First-principles data

formula; symmetry; case; measured; functional; remark; result
rhombohedral NaIrS2 (sodium iridium sulfide); R3m; -; -; PBEsol; doubtful; "one-third of the trace of the high-frequency dielectric tensor 10.11; long-wavelength index of refraction (isotropic average) 3.179"
NbCu2Ag; P4/mmm; -; -; WC; -; "density of states within about 0.2 eV of the Fermi energy 0.611 states/eV per atom; average Fermi velocity 4.656 10⁵ m/s"
Ge3Si7; R3m; -0.75% biaxial strain in the (0001) plane; -; LDA; -; "strain energy per atom 1.502 meV/atom; average in-plane normal stress (+ tensile, − compressive) -1.579 GPa"
monoclinic Na2LiAg2AuC6; C2; -; -; r2SCAN; -; "ρ 3.802 g/cm³; mean nearest-neighbour distance 1.742 Å; lattice parameter along the a axis 11.25 Å; b-axis lattice constant 7.192 Å; lattice constant c 6.727 Å; β angle of the conventional unit cell 120.4 deg"
rhombohedral Al2NP; R3m; -; -; vdW-DF2; -; lowest q = 0 optical phonon frequency ν_opt (minus sign if imaginary) 161.4 cm-1
monoclinic BaAg2SnS2Te2; C2; -; -; LDA; -; cell volume per atom 27.1 Å³/atom
orthorhombic Ca2CdAsSb; Cmc21; -; -; PBEsol; doubtful; static dielectric constant ε_0 18.9
Pt6AuAs; Fm-3m; -; -; r2SCAN; -; formation energy 0.04 eV per atom
monoclinic GeTiO4; Cc; biaxial ε_∥ = +1%, (100) plane; -; r2SCAN; -; "ρ 2.478 g/cm³; mean nearest-neighbour distance 1.746 Å; minimum first-shell distance around O 1.733 Å; longest O–neighbour distance in the first coordination sphere 1.805 Å; strain along the (100) plane normal 0.139 %"
orthorhombic SbTaO4; Pnc2; -; SbTaO4 (Pnna): volume 13.37 Å³/atom (diffraction); HSE06; -; cell volume per atom 13.5 Å³/atom
monoclinic ZnPbBiSb (zinc lead bismuth antimonide); Cc; -; -; vdW-DF-C09; -; formation energy 0.22 eV per atom
Pd2Ag2Zn; I4/mmm; -; -; PET-OMat-S (machine-learned potential); -; K_0 115 GPa